Computed values

| Crystal | Space group | Case | Method | Remark | Cell volume per atom [Å3/atom] | observed |
|---|---|---|---|---|---|---|
| RhPdNi2Ge2 | P4mm | +1.5% uniaxial strain along [100] | r2SCAN | - | 13 | - |
| TiZrSnBaO6 | #99 | - | r2SCAN | - | 14 | - |
| Cd3SnSe4 | #65 | - | PBEsol | - | 23 | - |
| C7H16F3NO3S | #2 | at 1 gigapascals | r²SCAN+rVV10 | doubtful: the cell isn't fully relaxed | 9 | C7H16F3NO3S (P-1) at ambient pressure: volume = 10.01 Å³/atom (173 K, diffraction) |
| B11 AgTi | - | - | PET-OMAD-S (machine-learned potential) | - | 17 | AgTi (P4/mmm): volume = 17.17 Å³/atom (diffraction) |
| CuCo2Ca2 | #71 | - | PBEsol | - | 18 | - |
| Ni2Ru4Lu5Y | #139 | - | r2SCAN | - | 18 | - |
| PtCoO4 | #109 | AFM, alternating (001) planes | PBEsol | - | 10 | - |